DFT results

SevenNet-l3i5+D3(BJ) (machine-learned potential) run on ZrSi4C5 in R3m finished: K_0 = 187 GPa
PBE run on ordered Ga0.75Al0.25As0.5Sb0.5 in R3m, (0001) plane strained biaxially by +2.25% finished: ΔE vs. the undeformed cell = 9.042 meV/atom, average in-plane stress (σ_xx + σ_yy)/2 (tensile > 0) = 2.363 GPa
HSE06@PBE run on Pb2P2O7 in P21/c finished: calculated smallest valence-to-conduction band gap at the same k-point = 5.190 eV
GFN1-xTB (tight binding) run on B4N3P in P-6m2 (remark: doubtful: it relaxed to a cell whose proportions differ from the given one's by over 8%) finished: G_H = 45.76 GPa, VRH-averaged elastic modulus E = 121.4 GPa, elastic constant C11 = 598.3 GPa, elastic constant C12 = 336.6 GPa, elastic constant C13 = 8.39 GPa, elastic constant C33 = 20.27 GPa
HSE06@PBE run on Li2AlInTe4 in I-4 finished: calculated smallest valence-to-conduction band gap at the same k-point = 2.580 eV
PBEsol run on NbRu in P4/mmm, +1% uniaxial strain along [110] finished: mean lateral strain ε_lat = -0.385 %
SevenNet-0 (machine-learned potential) run on chalcopyrite ZnSnP2 in I-42d, -1.5% uniaxial strain along [001] finished: cell volume per atom = 23.2 Å³/atom
MACE-MPA-0+D3(BJ) (machine-learned potential) run on gray Se, (0001) plane strained biaxially by +1% finished: cell volume per atom = 29.1 Å³/atom [measured: unstrained Se (P3221): volume 27.10 Å³/atom (diffraction)]
PBEsol run on Sc5YN6 in C2/m finished: cell volume per atom = 11.7 Å³/atom
GW (G0W0@PBE) run on AlB2N3 in Cm finished: calculated smallest valence-to-conduction band gap at the same k-point = 4.988 eV
PBEsol run on ordered Sn0.75Si0.25O2 in Immm, (001) plane strained biaxially by +1.5% finished: longest center-to-vertex distance in the O coordination polyhedron = 2.072 Å, perpendicular strain ε_⊥ along the (001) normal = -0.710 %
PET-MAD-S 1.6 (machine-learned potential) run on ordered Sn0.25Ge0.375Si0.375 in Cm, uniaxially strained by +2.4% along [100] finished: ΔE vs. the undeformed cell = 4.766 meV/atom, axial stress under uniaxial loading (tensile positive) = 2.573 GPa
PBE run on InAl4N5 in R3m, on the lattice of InGa4N5 finished: harmonic mean of the directional hole effective masses = 0.655 m₀
PBE run on WC-type VC finished: N(E) within ~0.2 eV of E_F = 0.730 states/eV per atom, average Fermi velocity = 2.739 10⁵ m/s, spin polarization P close to the Fermi level = -10.67 %, maximum spin magnetic moment on a single atom = 0.501 Bohr magnetons
PBEsol run on ordered Ba0.5Ca0.5ZrO3 in P4/mmm finished: calculated bandgap = 3.23 eV
RPBE run on Sn2PbSi in R3m finished: elastic constant C33 = 68.25 GPa, elastic constant C44 = 18.52 GPa, Voigt-Reuss-Hill Poisson ratio ν_VRH = 0.254, longitudinal wave speed c_L in a polycrystal = 3.336 km s⁻¹, polycrystalline transverse sound velocity = 1.916 km s⁻¹, Θ_D (elastic) = 192.9 K
revTPSS run on ordered Ga0.25In0.75As in Pmm2 finished: calculated bandgap = 0.00 eV [measured: Ga0.25In0.75As (alloy, F-43m): band gap 0.57 eV (12 K, band-to-band photoluminescence peak)]
HSEsol run on Ge2Sb2Te5 in Cm, [010] axis strained by +2.4%, remaining dimensions unchanged finished: calculated bandgap = 0.00 eV [measured: unstrained Ge2Sb2Te5 (amorphous): optical gap 0.7 eV (Tauc gap, r = 2, approximate, Tauc plot)]
PBE run on Ta2TiC3 in P-3m1, (11-20) plane strained biaxially by -2.25% finished: ΔE vs. the undeformed cell = 22.89 meV/atom, average in-plane stress (σ_xx + σ_yy)/2 (tensile > 0) = -15.50 GPa
PBEsol run on Si4C3Ge in P-4m2 finished: lattice parameter a = 3.206 Å, cell parameter along the c axis = 9.612 Å, ρ = 3.715 g/cm3, avg. NN distance r_NN = 1.958 Å
PBEsol run on AuGaSe2 in P-3m1 finished: E_form = -0.13 eV/atom
PBE run on 6H-SiC in P6_3mc finished: K_0 = 213 GPa [measured: bulk modulus 226 GPa (6H polytype, single crystal, 300 K, single-crystal XRD in diamond anvil cell)]
r2SCAN run on BiGe2SbS5, sheet (remark: doubtful) finished: electron affinity (EA) = 4.85 eV
r2SCAN run on Mg2SiSe6S, sheet, -0.75% biaxial strain in its plane (remark: doubtful: the cells may differ in a second way, such as a distortion that only some of them made, so their differences needn't come from the stated change) finished: electron affinity (EA) = 5.04 eV